Computed values

Fe$_{3}$CoNi$_{3}$ in Cm by EAM (force field) => V/N 11.2 A^3/atom
HfMoN$_{2}$ in P$\bar{6}$m2 by DFT-r2SCAN => density 11.68 g/cm^3, average nearest-neighbor distance 2.194 angstrom, a-axis length 2.984 angstrom, length of lattice vector c 5.576 angstrom, mean distance d$_{avg}$ of the 6 nearest atoms from the Mo site 2.171 angstrom
K$_{2}$CoI$_{4}$ in P2$_{1}$/m by optB88-vdW => magnetic moment per atom 0.43 μB per atom
In2GaAlN4 in P3m1, +1.6% biaxial strain in the (0001) plane, other dimensions held by GFN1-xTB (tight binding) => energy difference ΔE with respect to the unstrained lattice 4.292 meV/atom, mean in-plane stress σ$_{∥}$ (positive = tensile) 2.902 GPa
Co$_{2}$B in I4/mcm, +1% isotropic strain within the (001) plane by SevenNet-0 (machine-learned potential) => V/N 8.8 A^3/atom; vs measured: unstrained Co2B (I4/mcm): volume 8.85 Å³/atom (diffraction)
A15 V$_{3}$Ga by DFT (LDA) => magnetic moment per atom 0.00 μB per atom
GeSnI$_{4}$, 2D sheet, biaxial in-plane strain ε = -1.5% by HSE06+D3(BJ) => computed direct gap E$_{g}$,dir 3.035 eV
PdNiGeSi in Pmn21, -2% biaxial strain in the (001) plane by MACE-MPA-0 (machine-learned potential) => energy difference ΔE with respect to the unstrained lattice 7.081 meV/atom, mean in-plane stress σ$_{∥}$ (positive = tensile) -4.079 GPa
AlScCl6 in R3 by rVV10 => computed band gap E$_{g}$ 3.66 eV
Ni$_{4}$GeSi$_{3}$ in R3 by DFT-PBE => c$_{33}$ 218.2 GPa, c$_{44}$ 23.18 GPa
Li$_{5}$CrGe$_{2}$O$_{8}$ in C2 by DFT-r2SCAN => magnetic moment per atom 0.19 μB per atom
λ-MnO$_{2}$, -2.25% isotropic strain within the (001) plane by CHGNet 0.3.0+D3(BJ) (machine-learned potential) => V/N 11.2 A^3/atom; vs measured: unstrained MnO2 (P42/mnm): volume 9.24 Å³/atom (diffraction)
RuRhTi$_{2}$ in P4/mmm by DFT-PBE => DOS within ~0.2 eV of E$_{F}$ 0.823 states/eV per atom, mean carrier speed at the Fermi energy 3.663 10⁵ m/s
MgYV2O6 in P21 by DFT-r2SCAN => magnetic moment per atom 0.30 μB per atom
InB$_{4}$As$_{5}$ in R3m by SevenNet-l3i5 (machine-learned potential) (remark: doubtful: it relaxed to a cell whose proportions differ from the given one's by over 8%; without LO-TO splitting) => highest phonon wavenumber at q = 0 (without LO–TO splitting) 618 cm^-1
1T-HfSe2 in P-3m1, +3% biaxial strain in the (0001) plane by DFT (LDA) => V/N 24.3 A^3/atom
BaSrTi$_{2}$O$_{6}$ in Amm2 by DFT-HSE06 (remark: doubtful: it includes the strain energy of another functional's geometry) => ΔE vs. Pmm2 order 3.144 meV/atom
CdS in P6$_{3}$mc, constrained to the CdSe lattice by MACE-MPA-0 (machine-learned potential) => wavenumber of the lowest-lying optical phonon at the Brillouin zone centre (negative if imaginary) 46.19 cm^-1
Li2Ni3TeO8 in R-3m by DFT-r2SCAN => maximum atom-resolved spin moment 1.210 μ_B
ZnCo2S4 in Fd-3m, +2.4% biaxial strain in the (110) plane, other dimensions held by PET-OMAD-S (machine-learned potential) => energy difference ΔE with respect to the unstrained lattice 13.46 meV/atom, mean in-plane stress σ$_{∥}$ (positive = tensile) 5.624 GPa
TaRu$_{6}$N$_{7}$ in R$\bar{3}$, constrained to the TaNb$_{6}$N$_{7}$ lattice by DFT-PBEsol => computed band gap E$_{g}$ 0.00 eV
SrLa$_{2}$Cu$_{2}$O$_{6}$ in I4/mmm, uniaxially strained by -3% along [100], zero transverse strain by revPBE => DOS within ~0.4 eV of E$_{F}$ 0.157 states/eV per atom
Sn$_{3}$S$_{2}$Se in P2/m by PET-OMat-S (machine-learned potential) => V/N 25.9 A^3/atom
Sc$_{3}$AlO$_{6}$ in R3 by GW (G0W0 from PBEsol) => computed band gap E$_{g}$ 6.66 eV
InB2N3 in P3m1, -3.6% uniaxial strain along [0001] by PW91 => orientationally averaged effective hole mass (harmonic average) 1.045 m_e, energy difference ΔE with respect to the unstrained lattice 22.53 meV/atom, uniaxial stress (+ tensile, − compressive) -23.05 GPa
cubic LaFeO$_{3}$ in Pm$\bar{3}$m, 7.5 GPa by MACE-MPA-0 (machine-learned potential) => V/N 11.9 A^3/atom; vs measured: LaFeO3 (Pnma) at ambient pressure: volume 12.14 Å³/atom (275 K, diffraction)
L10 NiFe in P4/mmm by DFT (LDA) => DOS within ~0.2 eV of E$_{F}$ 0.680 states/eV per atom, mean carrier speed at the Fermi energy 4.220 10⁵ m/s, spin polarization around the Fermi energy -35.86 %, maximum atom-resolved spin moment 2.527 μ_B; vs measured: NiFe (alloy, Fm-3m): ordered moment 2.6 μB (for Fe, neutron diffuse scattering)
WC-type MoP by PET-OMAD-S (machine-learned potential) => enthalpy of formation -0.76 eV per atom
Li$_{2}$TeO$_{3}$ in Cc by DFT-r2SCAN (remark: doubtful: it includes the strain energy of another functional's geometry) => enthalpy of formation -1.70 eV per atom
Ba$_{2}$TaZrO$_{6}$ in P4/mmm, 7.5 GPa by PBE+rVV10L => computed band gap E$_{g}$ 0.00 eV
MgTi$_{2}$P$_{2}$O$_{10}$ in P2$_{1}$/c, under +1.5% shear between [010] and [100] by DFT-PBEsol (remark: doubtful) => average electron effective mass 3.25 m_e
Hf10MnSb5 in I422 by DFT-PBE => enthalpy of formation -0.44 eV per atom